Calculated properties

Compound & Space group & Case & Theory & Remark & Result & experimental value \\
\hline
TiPtCu & #129 & - & DFT-PBEsol & - & lowest optical phonon at the zone centre (negative if imaginary) 95.41 cm⁻¹ & - \\
LiTlO & R-3m & - & vdW-DF3-opt1 & - & volume 15.2 Å³/atom & - \\
CsRbCaBrI3 & Imm2 & - & PET-MAD-S 1.6 (machine-learned potential) & - & shear modulus (Hill average) 5.89 GPa; Young's modulus (Hill average) 15.29 GPa; Poisson's ratio (Hill average) 0.298; longitudinal speed of sound in a polycrystal 2.376 km/s; transverse speed of sound in a polycrystal 1.275 km/s; elastic Debye temperature 117.4 K & - \\
Nb2Pd & #140 & -0.8% biaxial strain in the (001) plane & MACE-MPA-0 (machine-learned potential) & - & lowest optical phonon at the zone centre (negative if imaginary) 80.26 cm⁻¹ & - \\
K2HgGeSe4 & #121 & - & DFT-PBEsol & doubtful & hole mass (harmonic mean over directions) 0.997 m_e & - \\
β-W-type Nb3In & - & +0.5% biaxial strain in the (110) plane & DFT-HSE06 & - & calculated band gap 0.00 eV & unstrained Nb3In (Pm-3n): band gap 0 eV (a metal, no gap) \\
Li2HfF6 & #162 & - & DFT-PBEsol & - & volume 10.9 Å³/atom & volume 11.06 Å³/atom (293 K, diffraction) \\
ScNi4Al & #65 & - & BEEF-vdW & - & calculated band gap 0.00 eV & - \\
Na2K2SSe & #99 & - & evGW0@r²SCAN & - & calculated smallest direct gap 3.527 eV & - \\
La2AuZnAg2 & #8 & - & DFT-HSE06 & - & formation energy -0.48 eV/atom & - \\
SrPb3Te4 & #65 & - & DFT-r2SCAN & - & mean electronic relative permittivity 14.50; long-wavelength refractive index (mean over directions) 3.808 & - \\
InAlS3 & #9 & - & DFT-PBEsol & - & volume 23.6 Å³/atom & - \\